DFT results

AM05 predicts that TeSe<sub>3</sub>O (P1, triclinic) (-2% biaxial strain in the (010) plane) has a calculated band gap of 1.34 eV.
DD-PBE0 predicts that BaSn<sub>2</sub>O<sub>3</sub> (C2/c, monoclinic) (+2.25% shear strain between [001] and [010]) has a calculated band gap of 2.03 eV.
QSGW gives ordered NaIn<sub>0.5</sub>Ga<sub>0.5</sub>H<sub>2</sub> (Amm2, orthorhombic) a calculated band gap of 2.35 eV.
r²SCAN predicts that ZrTiHf2O8 (C222) (on the lattice of ZrTiGe2O8) has a calculated band gap of 3.84 eV.
HSE predicts that ScNi5 (F-43m) (+1.6% biaxial strain in the (111) plane) has a calculated band gap of 0.00 eV.
Experimentally, GaTe0.5Se0.5 (alloy, monoclinic, C2/m) has a band gap of 1.8 eV (nanostructure, photoluminescence). HSE06+D3 gives Ga2TeSe (P-6m2) (+2.4% uniaxial strain along [11-20], other dimensions held) a calculated band gap of 0.76 eV.
r²SCAN gives CsMnSe<sub>2</sub> (I-4m2, tetragonal) a calculated band gap of 0.00 eV.
r²SCAN predicts that Al5P2As3 (Imm2) (on the lattice of Ga5P2As3) has a calculated band gap of 1.75 eV.
HSE gives Ca<sub>3</sub>Mg<sub>2</sub>Cu<sub>2</sub>As<sub>4</sub> (P-3m1, trigonal) a calculated band gap of 0.98 eV.
WC predicts that Pd<sub>2</sub>PtAu (P4/mmm, tetragonal) (on the lattice of Pd2CoAu) has a calculated band gap of 0.00 eV.
r²SCANh gives Mg<sub>5</sub>ZnS<sub>2</sub>Se<sub>2</sub>Te<sub>2</sub> (P1, triclinic) a calculated band gap of 2.82 eV.
r²SCAN+SOC predicts that InGa3BAs5 (R3m) has a calculated band gap of 0.00 eV.
DFT-LDA gives molybdenum dinitride (P6<sub>3</sub>/mmc, hexagonal) (at 7.5 GPa) a calculated band gap of 1.07 eV.
As measured, MgSe (F-43m) has a band gap of 4.0 eV (zincblende). HSE gives zinc-blende MgSe (F-43m) a calculated band gap of 3.65 eV.
As measured, unstrained InSe (hexagonal) has a band gap of 1.32 eV (30 K). HSE predicts that B1 indium(II) selenide (+2.25% biaxial strain in the (001) plane) has a calculated band gap of 0.00 eV.
PBE0 predicts that KTlZn<sub>2</sub>F<sub>6</sub> (Fm-3m, cubic) has a calculated band gap of 6.41 eV.
As measured, Ga2Te5 (I4/m) has a smallest direct gap of 1.36 eV (film, optical absorption corrected for scattering). DD-PBE0+SOC predicts that Ga2Te5 (I4/m) (+2.4% shear strain between [001] and [110]) has a calculated band gap of 1.32 eV.
optB88-vdW gives TaZrCN (R3m, rhombohedral) a calculated band gap of 0.00 eV.
DSH predicts that CaZrSn<sub>2</sub>O<sub>7</sub> (C2, monoclinic) (on the lattice of CaZrTi2O7) has a calculated band gap of 6.30 eV.
GGA-PBEsol predicts that Ca5VO6 (C2/m) (remark: not the ground state) has a calculated band gap of 0.33 eV.
HSE gives Fr<sub>2</sub>LuAgBr<sub>6</sub> (Fm-3m, cubic) a calculated band gap of 4.29 eV.
rVV10 gives β-YPS a calculated band gap of 4.57 eV.
DD-RSH-CAM gives Cs<sub>2</sub>RbAsF<sub>6</sub> (Fm-3m, cubic) a calculated band gap of 8.31 eV.
When ZnTe (P63mc) is measured, the band gap is 2.3 eV (nanostructure, micro-photoluminescence of single nanowires at room temperature). HSEsol predicts that wurtzite ZnTe (P63mc) (-0.75% biaxial strain in the (10-10) plane) has a calculated band gap of 2.17 eV.
When unstrained SnS2 (P-3m1) is measured, the band gap is 2.2 eV (298 K, direct). BEEF-vdW predicts that berndtite (stannic sulfide) (P-3m1, trigonal) (-0.8% biaxial strain in the (10-10) plane) has a calculated band gap of 1.56 eV.
PBEsol+D3 gives In<sub>3</sub>AlGa<sub>2</sub>Sb<sub>6</sub> (P31m, trigonal) a calculated band gap of 0.00 eV.
PBEsol+DMFT predicts that CoAlSi (P2<sub>1</sub>/m, monoclinic) (at 9 GPa) has a calculated band gap of 0.00 eV.
WC gives layered hexagonal MgMoN<sub>2</sub> a calculated band gap of 0.76 eV.
PBEsol+DMFT predicts that LaNiCuSi2 (I-4m2) has a calculated band gap of 0.00 eV.
MS2 predicts that Cs<sub>2</sub>MgSnCl<sub>6</sub> (Fm-3m, cubic) has a calculated band gap of 3.32 eV.
r²SCAN+D4 gives RbO<sub>2</sub>Cl (Cmcm, orthorhombic) (+0.5% biaxial strain in the (001) plane) a calculated band gap of 2.86 eV.
TPSSh gives Ba<sub>4</sub>SbICl<sub>4</sub> (Cm, monoclinic) (+1.5% uniaxial strain along [010]) a calculated band gap of 2.36 eV.